First-principles data

At the r2SCAN level, cubic silver cobalt manganese selenide (AgCo4MnSe8) [F-43m] shows an average volume per atom of 18.9 Å³/atom.
At the PET-MAD-S 1.6 (machine-learned potential) level, orthorhombic intermetallic BaCaZn2Sn2 [Imm2] (at p = 4 GPa) shows an average volume per atom of 26.3 Å³/atom.
At the PBEsol level, CuWSe4 [P2/c] shows an average volume per atom of 19.4 Å³/atom.
At the PBEsol level, rhombohedral AlB3As4 [R3m] (+1% uniaxial deformation along [1-100]) shows an average volume per atom of 15.8 Å³/atom.
In experiments on CsPbBr3 (Pnma), the volume is 39.66 Å³/atom (293 K, diffraction). At the PET-OMat-S (machine-learned potential) level, orthorhombic caesium lead bromide [Cmcm] shows an average volume per atom of 40.7 Å³/atom.
In experiments on MoSi2 (I4/mmm), the volume is 13.42 Å³/atom (diffraction). At the PBEsol level, β-moly disilicide [P6422] shows an average volume per atom of 13.3 Å³/atom.
According to r2SCAN, monoclinic tristrontium tungstate [C2/m] has an average volume per atom of 15.0 Å³/atom.
At the r2SCAN level, orthorhombic Si3NbO8 [Cmmm] (remark: doubtful: it relaxed to a cell whose proportions differ from the given one's by over 8%) shows an average volume per atom of 9.3 Å³/atom.
According to PBEsol, Al7P2As2Sb3 [R3m] has an average volume per atom of 24.8 Å³/atom.
According to r2SCAN, monoclinic molybdenum manganese bromide (MoMnBr5) [C2/c] has an average volume per atom of 31.7 Å³/atom.
At the r2SCAN level, cubic intermetallic HfRuRhIn [P-43m] shows an average volume per atom of 16.5 Å³/atom.
According to HSE06, Hf3TiO8 [R-3m] (at 16 GPa) has an average volume per atom of 9.7 Å³/atom.
At the PBEsol+D3 level, tetragonal Cu2AlBSe4 [I-4] shows an average volume per atom of 18.5 Å³/atom.
According to PBEsol, tetragonal vanadium gallium carbide (V6Ga2C) [I4/mmm] (biaxially strained by +0.75% in the (100) plane) has an average volume per atom of 12.6 Å³/atom.
At the PBEsol level, monoclinic In3Ga4SbAs6 [Cm] (biaxially strained by +1% in the (001) plane) shows an average volume per atom of 26.2 Å³/atom.
At the PET-OMat-S (machine-learned potential) level, tetragonal Ca2Ti2As2OCl2 [I4/mmm] (biaxially strained by +0.75% in the (001) plane) shows an average volume per atom of 19.7 Å³/atom.
When BiPO4 (P21/m) is measured, the volume is 13.44 Å³/atom (diffraction). At the CHGNet 0.3.0 (machine-learned potential) level, tetragonal bismuth orthophosphate [I41/a] shows an average volume per atom of 12.1 Å³/atom.
At the MACE-MPA-0 (machine-learned potential) level, Ni3AuSn2 [P63/mmc] (-0.75% biaxial strain in the (0001) plane) shows an average volume per atom of 16.8 Å³/atom.
According to r2SCAN, monoclinic intermetallic YZnIn [C2/m] has an average volume per atom of 22.6 Å³/atom.
According to PBEsol, monoclinic In8AsP3Sb4 [C2] has an average volume per atom of 30.0 Å³/atom.
At the LDA level, cubic KBiHfTiO6 [F-43m] shows an average volume per atom of 12.3 Å³/atom.
According to r2SCAN, rhombohedral Hf5C3P2 [R-3m] has an average volume per atom of 14.6 Å³/atom.
At the PBEsol level, TaMo3 [Immm] (+1% uniaxial strain along [001]) shows an average volume per atom of 15.9 Å³/atom.
At the PBEsol level, tetragonal intermetallic Fe3PtCo4 [P4/mmm] shows an average volume per atom of 11.5 Å³/atom.